Formula; Space group; System; Functional; Volume [Å3/atom]; measured
Nb2CN; C2/m; +4.5% uniaxial strain along [100]; PET-MAD-S 1.6 (machine-learned potential); 11; -
alpha-Ti; P6_3/mmc; -; SevenNet-l3i5 (machine-learned potential); 17; volume = 17.64 Å³/atom (diffraction)
Y2In3BP6; Cm; -; PET-OMat-S (machine-learned potential); 24; -
wurtzite ZnS; P63mc; -; DFT (PBE); 20; volume = 19.81 Å³/atom (diffraction)
lithium copper sulfide Li2CuS2; P-4m2; P-4m2 site ordering, fraction of unlike pairs = 67%; DFT (PBE); 17; -
BaSrTi2O6; P4/mmm; -0.75% uniaxial strain along [001]; DFT (PBE); 13; -
palmierite-type Sr3P2O8; -; -; LAK; 13; volume = 12.76 Å³/atom (300 K, diffraction)
AgMgAsS3; Cc; -; DFT (PBE); 23; -
Zr2TiSiO8; Cmmm; uniaxial strain ε = -2% along [100]; rigid-ion Morse (force field); 11; -
ScCo2; Fd-3m; -; DFT (PBE); 14; volume = 13.63 Å³/atom (diffraction)
ZrMo2N3; Immm; -; r2SCAN meta-GGA; 11; -
Ca2TiSiO6; P4/mmm; -1.5% uniaxial strain along [001]; rigid-ion Morse (force field); 10; unstrained Ca2TiSiO6 (Fm-3m): volume = 10.17 Å³/atom (diffraction)
zirconium cobalt hydride ZrCoH2; Cmmm; -; PET-OMat-S (machine-learned potential); 9; -
KLi2BN2; I4/mmm; +1% biaxial strain parallel to (110); DFT-LDA; 11; -
copper chromium aluminum sulfide CuCr4AlS8; F-43m; -; DFT (PBE); 18; -
Zn3S2Te; P3m1; +2% biaxial strain parallel to (0001); Stillinger-Weber (force field); 23; -